DFT results

| Compound | Symmetry | System | Theory | Remark | Result | experiment |
|---|---|---|---|---|---|---|
| MgZnSc4O8 | R3m | - | PET-MAD-S 1.6 (machine-learned potential) | - | bulk modulus K 159 GPa | - |
| B19 IrMo | - | -2% axial strain in the [001] direction | MACE-MPA-0 (machine-learned potential) | - | average volume per atom 15 Å^3/atom | unstrained IrMo (Pmma): volume 14.64 Å³/atom (diffraction) |
| Fe2RhRuSr2Si4 | C222, no. 21 | - | PBEsol | - | formation enthalpy -0.6 eV/atom | - |
| ZnBaBO3F | P-6, no. 174 | (11-20) biaxial strain, ε = +3% | PET-MAD-S 1.6 (machine-learned potential) | - | average volume per atom 14 Å^3/atom | unstrained ZnBaBO3F (P-6): volume 13.59 Å³/atom (diffraction) |
| In2TeS4 | C2/m, no. 12 | (001) biaxial strain, ε = -2.25% | rVV10 | without LO-TO splitting | ω_max(Γ) 330 cm-1 | - |
| intermetallic CaYIrRh3 | R3m, no. 160 | shear strain of +3.6% between the [0001] and [1-100] directions | HSE06 | - | lowest q = 0 optical phonon frequency ν_opt (minus sign if imaginary) 67.82 cm-1 | - |
| intermetallic CaAlNi4 | F-43m, no. 216 | - | PET-OMat-S (machine-learned potential) | - | lowest q = 0 optical phonon frequency ν_opt (minus sign if imaginary) 112.7 cm-1 | - |
| intermetallic Ba2AuBi | Fm-3m, no. 225 | - | r²SCAN | - | average volume per atom 36 Å^3/atom | - |
| AlCdSbSe | R3m, no. 160 | -3% biaxial strain parallel to (0001), zero out-of-plane strain | GW (G₀W₀@HSE06) | - | computed lowest direct bandgap 1.644 eV | - |
| intermetallic Cd2AgAu5 | I4/mmm, no. 139 | - | PET-OMAD-S (machine-learned potential) | - | G_Hill 23.02 GPa; Young's modulus (Voigt–Reuss–Hill average) 65.12 GPa; C11 156.7 GPa; C12 106.4 GPa; C13 115.4 GPa; C33 152.1 GPa | - |
| intermetallic PdMn7 | Fm-3m, no. 225 | - | r²SCAN | doubtful | electronic DOS in a window of about ±0.2 eV centered on the Fermi energy 0.670 states/eV per atom; near-EF spin polarization -44.58 %; max. atomic spin moment ms 4.261 Bohr magnetons | - |
| CuAl2-type NiTa2 | - | - | r2SCAN+rVV10 | - | average volume per atom 15 Å^3/atom | volume 15.69 Å³/atom (diffraction) |
| SnPbSSe | R3m, no. 160 | - | r²SCAN | - | formation enthalpy -0.5 eV/atom | - |
| ordered Hf0.5Zr0.5O2 | Cmmm, no. 65 | - | PBEsol | - | bulk modulus K 220 GPa | - |
| AgCuLiCsBr4 | C2, no. 5 | - | PBEsol | - | average volume per atom 31 Å^3/atom | - |
| Cu2PS4 | I-42m, no. 121 | (001) biaxial strain, ε = -1.2% | PBEsol | - | lowest q = 0 optical phonon frequency ν_opt (minus sign if imaginary) 96.91 cm-1 | - |
| lithium yttrium tetrafluoride | P4/mmm, no. 123 | - | PBEsol | without LO-TO splitting | ω_max(Γ) 430 cm-1 | LiYF4 (I41/a): highest zone-centre phonon 447 cm⁻¹ (Raman) |
| Na2BeI3Br | Cm, no. 8 | at the lattice parameters of BeAg2I3Br | HSE06 | - | computed lowest direct bandgap 4.846 eV | - |
| GaAl3P3N | Pmm2 | - | WC | - | effective mass of electrons 0.19 m₀ | - |
| EuCu2Sn2 | C2/m | - | HSE06 | - | average volume per atom 22 Å^3/atom | - |
| ZnPdLa2As2O2 | P-4m2, no. 115 | +1.6% axial strain in the [100] direction | LDA | - | electronic DOS in a window of about ±0.2 eV centered on the Fermi energy 0.454 states/eV per atom | - |
| intermetallic MgZr3 | Pm-3m, no. 221 | - | mBEEF | doubtful | mean magnitude of the group velocity on the Fermi surface 2.127 10⁵ m/s | - |
| intermetallic MoPd2 | Immm, no. 71 | - | HSE06 | - | electronic DOS in a window of about ±0.2 eV centered on the Fermi energy 0.496 states/eV per atom; mean magnitude of the group velocity on the Fermi surface 5.991 10⁵ m/s | - |
| intermetallic PdNi | Pm-3m, no. 221 | - | r2SCAN+rVV10 | - | electronic DOS in a window of about ±0.2 eV centered on the Fermi energy 0.929 states/eV per atom; mean magnitude of the group velocity on the Fermi surface 4.344 10⁵ m/s; near-EF spin polarization -76.24 %; max. atomic spin moment ms 0.944 Bohr magnetons | - |
| barium scandium telluride BaSc2Te4 | Cccm, no. 66 | - | r2SCAN+SOC | doubtful | effective mass of electrons 1.24 m₀ | - |
| Sc2Se3 | R-3 | - | LDA | - | direction-averaged hole mass mh (harmonic mean) 0.302 m₀ | - |
| cesium strontium manganese bromide Cs2SrMnBr6 | P-3m1, no. 164 | - | r²SCAN | - | net magnetization 0.5 μB/atom | - |
| Ba2N2I | C2/c, no. 15 | at the lattice parameters of Ba2N2Br | PBEsol | - | electronic DOS in a window of about ±0.2 eV centered on the Fermi energy 0.428 states/eV per atom | - |
| WTa2GeSi5 | C2, no. 5 | - | PBEsol | - | θD^el 528.4 K | - |
| MgBaAsBr | P4/nmm, no. 129 | (110) biaxial strain, ε = +2% | LDA | - | average volume per atom 28 Å^3/atom | - |
| intermetallic WMoGa | I4mm, no. 107 | - | PET-OMat-S (machine-learned potential) | - | formation enthalpy 0.0 eV/atom | - |
| W3MoN4 | P-6m2 | - | PBEsol | - | average volume per atom 10 Å^3/atom | - |